Calculated properties

At the r2SCAN+rVV10 level, monoclinic K3Tl2NpS6 (space group No. 12) shows an atomic volume of 26.1 A^3/atom.

According to r2SCAN, monoclinic rhodium monosilicide (RhSi) (space group No. 14) has an atomic volume of 13.2 A^3/atom. In experiments on it, the volume is 13.04 Å³/atom (diffraction).

According to r2SCAN+rVV10, cubic Fr2KGdI6 (space group No. 225) has an atomic volume of 49.7 A^3/atom.

At the r2SCAN+U+rVV10 level, Rb2TlVI6 (space group R-3) shows an atomic volume of 42.0 A^3/atom.